TiCoCu2 intermetallic (No. 47) by DFT (PBE) → cell length a 2.592 Å, b lattice parameter 3.940 Å, c-axis length 4.898 Å, D_calc 7.762 g cm⁻³, nearest-neighbor distance averaged over all atoms 2.403 Å, separation of the closest pair of atoms 2.357 Å
B2 ScRu (Pm-3m) by DFT (PBEsol) → cell length a 3.169 Å, D_calc 7.622 g cm⁻³, nearest-neighbor distance averaged over all atoms 2.744 Å, average bond length from Sc to its 8 closest atoms 2.744 Å [measured: a = 3.203 Å (experimental lattice constant quoted from earlier work), density 7.4 g/cm³ (B2)]
SnSi4C5 (No. 160) by DFT (PBE) → cell length a 3.196 Å, c-axis length 39.48 Å
YSc2In2N5 (yttrium scandium indium nitride) (No. 166) by DFT (PBE) → cell length a 3.331 Å, c-axis length 39.83 Å
SnSi4Ge5 (No. 8), aluminum-on-silicon substitution (AlSi) (site 1 of 4), 1 in 12 by DFT (PBEsol) → cell length a 13.27 Å, b lattice parameter 3.988 Å, c-axis length 9.800 Å, average distance from the dopant site to its 4 nearest neighbors 2.459 Å, ΔV_atom/V_atom 0.629 %
In2CS (R3m) by DFT (PBEsol) → cell length a 3.791 Å, c-axis length 19.79 Å
GeSi2N4 (No. 9), boron-on-silicon substitution (BSi) (site 2 of 2), 1 in 8 by DFT (PBEsol) → cell length a 6.492 Å, b lattice parameter 9.247 Å, c-axis length 5.630 Å, average distance from the dopant site to its 4 nearest neighbors 1.618 Å, ΔV_atom/V_atom -2.461 %
Sn2S2SeTe (No. 156), antimony-on-tellurium substitution (SbTe), under -2% of biaxial strain in the (0001) plane (on the ordered crystal's own axes), 1 in 4 by PBE+D3(BJ) → cell length a 3.715 Å, c-axis length 12.64 Å, average distance from the dopant site to its 3 nearest neighbors 2.963 Å, ΔV_atom/V_atom 2.162 %